| Compound | Symmetry | Functional | Volume in the random-phase approximation [A^3/atom] | measured |
|---|---|---|---|---|
| SnAlAgTe$_{4}$ | I$\bar{4}$ | the RPA on the volume (on r2SCAN's orbitals) | 32.86 | - |
| alpha-SbO$_{2}$ | - | the RPA on the volume (on r2SCAN's orbitals) | 12.89 | volume 12.81 Å³/atom (diffraction) |
| GaSiO$_{3}$ | P$\bar{3}$1m | the RPA on the volume (on r2SCAN's orbitals) | 11.44 | - |
| Ni9Si2Sb | P4/mmm | the RPA on the volume (on r2SCAN's orbitals) | 11.46 | - |
| NaScSnO4 | Pmc21 | the RPA on the volume (on PBEsol's orbitals) | 11.95 | - |
| cubic perovskite CoSrO$_{3}$ | Pm$\bar{3}$m | the RPA on the volume (on r2SCAN's orbitals) | 11.13 | volume 11.23 Å³/atom (diffraction) |
| Co$_{2}$HfB$_{2}$ | I4/mmm | the RPA on the volume (on r2SCAN's orbitals) | 10.12 | - |
| hillite (Ca$_{2}$Zn(PO$_{4}$)$_{2}$·2H$_{2}$O) | - | the RPA on the volume (on r2SCAN's orbitals) | 9.77 | - |
| PbLiCl$_{3}$ | Cmcm | the RPA on the volume (on r2SCAN's orbitals) | 21.92 | - |
| In$_{7}$K$_{2}$ | P$\bar{3}$m1 | the RPA on the volume (on r2SCAN's orbitals) | 29.52 | - |
| MgAg$_{2}$GeS$_{4}$ | I$\bar{4}$ | the RPA on the volume (on r2SCAN's orbitals) | 22.19 | - |
| Fe5B6 | Cmmm | the RPA on the volume (on r2SCAN's orbitals) | 8.01 | - |
| SrZrO3 | Pnma | the RPA on the volume (on r2SCAN's orbitals) | 13.79 | volume 13.79 Å³/atom (diffraction) |
| Mg2CdTeSe2 | Cmc21 | the RPA on the volume (on r2SCAN's orbitals) | 28.88 | - |
| ordered Mg$_{0.25}$Cd$_{0.25}$Zn$_{0.5}$Se | I$\bar{4}$2m | the RPA on the volume (on r2SCAN's orbitals) | 24.89 | - |
| Na2C2O4 | P21/c | the RPA on the volume (on PBEsol's orbitals) | 11.72 | volume 11.92 Å³/atom (295 K, diffraction) |
| CsLi$_{2}$O$_{3}$H$_{3}$ | P2$_{1}$/m | the RPA on the volume (on r2SCAN's orbitals) | 11.34 | - |
| beta-UNa$_{2}$O$_{4}$ | Pbca | the RPA on the volume (on PBEsol's orbitals) | 14.55 | UNa2O4 (Pccn): volume 14.49 Å³/atom (diffraction) |
| RuTh$_{2}$Si$_{3}$ | Imm2 | the RPA on the volume (on r2SCAN's orbitals) | 20.39 | - |
| CuPt$_{7}$ | Fm$\bar{3}$m | the RPA on the volume (on r2SCAN's orbitals) | 14.90 | volume 14.77 Å³/atom (diffraction) |
| CrNb$_{2}$B$_{2}$ | P4/mbm | the RPA on the volume (on r2SCAN's orbitals) | 11.43 | - |
| monoclinic NbInO$_{4}$ | - | the RPA on the volume (on r2SCAN's orbitals) | 12.05 | volume 11.96 Å³/atom (diffraction) |
| Ag$_{3}$SbS$_{4}$ | I$\bar{4}$2m | the RPA on the volume (on r2SCAN's orbitals) | 24.09 | - |
| ZnMg$_{2}$S$_{3}$ | Cc | the RPA on the volume (on r2SCAN's orbitals) | 21.51 | - |